| compound | space group | experiment | method | remark | result |
|---|---|---|---|---|---|
| Zn2MnSnO6 (zinc manganese tin oxide) | P-31c, trigonal | - | r2SCAN+U+rVV10 | - | largest atomic moment 2.70 μB; magnetisation 0.32 T; lead of parallel spins over the best other order 1 meV per magnetic atom |
| Zr3Mo2Co2Si2 (zirconium molybdenum cobalt silicide) | R-3m, rhombohedral | - | r2SCAN | the magnetic order is undecided | largest atomic moment 0.44 μB; magnetisation 0.00 T; size of the spin polarisation at Fermi level 0.00 %; lead of parallel spins over the best other order -2 meV per magnetic atom |
| MgMnFe4O8 (magnesium manganese iron oxide) | R3m, rhombohedral | - | r2SCAN+U | - | largest atomic moment 4.04 μB; magnetisation 0.00 T; lead of parallel spins over the best other order -155.1 meV per magnetic atom |
| Y2Mn2Te5 | R-3m | - | r2SCAN+rVV10 | - | largest atomic moment 4.24 μB; magnetisation 0.00 T; lead of parallel spins over the best other order -271 meV per magnetic atom |
| NaCoTaO4 (sodium cobalt tantalum oxide) | Pbcn, orthorhombic | - | r2SCAN+U | - | largest atomic moment 2.58 μB; magnetisation 0.00 T; lead of parallel spins over the best other order -3 meV per magnetic atom |
| CaMg12V5O18 (calcium magnesium vanadium oxide) | Cm, monoclinic | - | r2SCAN+U | - | largest atomic moment 2.20 μB; magnetisation 0.00 T; lead of parallel spins over the best other order -166 meV per magnetic atom |
| GeV3OS4 | P-1, triclinic | - | r2SCAN+rVV10 | - | largest atomic moment 2.02 μB; magnetisation 0.12 T; lead of parallel spins over the best other order -106 meV per magnetic atom |
| Fe-Ni-Bi compound FeNi2Bi | Pmna, orthorhombic | - | r2SCAN+rVV10 | - | largest atomic moment 3.13 μB; magnetisation 0.70 T; lead of parallel spins over the best other order 20 meV per magnetic atom |
| Cs2NiFeO4 (cesium nickel iron oxide) | C2, monoclinic | - | r2SCAN+U | - | largest atomic moment 3.62 μB; magnetisation 0.00 T; lead of parallel spins over the best other order -351 meV per magnetic atom |
| Pd2AuGaO5 (palladium gold gallium oxide) | C2/m, monoclinic | - | r2SCAN | - | largest atomic moment 0.26 μB; magnetisation 0.02 T; size of the spin polarisation at Fermi level 33 %; lead of parallel spins over the best other order -7 meV per magnetic atom |
| Sr2TaP2 (strontium tantalum phosphide) | Cm, monoclinic | - | r2SCAN | the magnetic order is undecided | largest atomic moment 0.08 μB; magnetisation 0.00 T; size of the spin polarisation at Fermi level 7 % |
| CuCl2 (copper chloride) | I-42d, tetragonal | CuCl2 (monoclinic layered, C2/m): ordered moment = 0.5 μB (for Cu, 2 K, neutron powder diffraction) | r2SCAN+U | - | largest atomic moment 0.58 μB; magnetisation 0.00 T; lead of parallel spins over the best other order -22 meV per magnetic atom |
| NbMnSi | F-43m | - | r2SCAN | - | largest atomic moment 2.30 μB; magnetisation 0.48 T; size of the spin polarisation at Fermi level 98 %; lead of parallel spins over the best other order 62.3 meV per magnetic atom |
| YMn2Cu2As2Te2 | P-3m1, trigonal | - | r2SCAN | - | largest atomic moment 3.97 μB; magnetisation 0.00 T; size of the spin polarisation at Fermi level 0.00 %; lead of parallel spins over the best other order -105 meV per magnetic atom |
| Sr-Co-Rh compound Sr2CoRh | R3m, rhombohedral | - | r2SCAN | - | largest atomic moment 1.89 μB; magnetisation 0.00 T; size of the spin polarisation at Fermi level 0.00 %; lead of parallel spins over the best other order -11 meV per magnetic atom |
| CuCoAuSe3 (copper cobalt gold selenide) | Pca2_1, orthorhombic | - | r2SCAN+rVV10 | the magnetic order is undecided | largest atomic moment 1.11 μB; magnetisation 0.09 T; size of the spin polarisation at Fermi level 43 %; lead of parallel spins over the best other order 0.0 meV per magnetic atom |